compound & space group & system & method & result & lab value \\
\hline
indium gallium nitride (InGa$_{3}$N$_{4}$) & P$\bar{4}$m2, no. 115 & uniaxial strain ε = +2.25% along [100] & GLLB-SC & computed band gap 1.70 eV & In0.25Ga0.75N (alloy, wurtzite, P63mc): band gap 2.71 eV (film, spectroscopic ellipsometry) \\
ThSi2-type yttrium disilicide & I4$_{1}$/amd, no. 141 & uniaxially strained by +3% along [100], zero transverse strain & DFT-PBEsol & lowest optical phonon at the zone centre (negative if imaginary) 93.66 cm⁻¹ & - \\
PbBe$_{7}$S$_{5}$Se$_{3}$ & P3m1, no. 156 & - & r²SCAN+SOC & computed band gap 0.00 eV & - \\
WGeSi & C2/c, no. 15 & - & hybrid DFT (HSE06) & computed band gap 0.00 eV & - \\
Al$_{3}$GaN$_{2}$AsP & Cm, no. 8 & - & DFT (r2SCAN) & density 3.835 g/cm³; mean distance to the nearest neighbour 2.076 Å; lattice constant a 7.007 Å; lattice constant b 7.097 Å; lattice constant c 4.955 Å; β of the conventional cell 90.10 ° & - \\
NbRuCo2 & P4/mmm & - & BEEF-vdW & bulk modulus 236 GPa & - \\
magnesium cadmium tin sulfide (MgCdSnS$_{3}$) & P3m1, no. 156 & - & GLLB-SC & mean electron effective mass 0.33 electron masses & - \\
H4GeNCl3 & R3 & - & HSE06+D3 & computed smallest direct gap 3.678 eV & - \\
intermetallic IrAl$_{2}$ & Immm, no. 71 & - & r²SCAN-L & volume 14.1 Å³ per atom & - \\
intermetallic SrNbOsGa & F$\bar{4}$3m, no. 216 & - & CAM-B3LYP & computed smallest direct gap 3.388 eV & - \\
Mg2Ge3 & Pnnm & - & DFT (r2SCAN) & volume 20.7 Å³ per atom & - \\
intermetallic Hf$_{3}$Rh & Fm$\bar{3}$m, no. 225 & - & BEEF-vdW & lowest optical phonon at the zone centre (negative if imaginary) 106.4 cm⁻¹ & - \\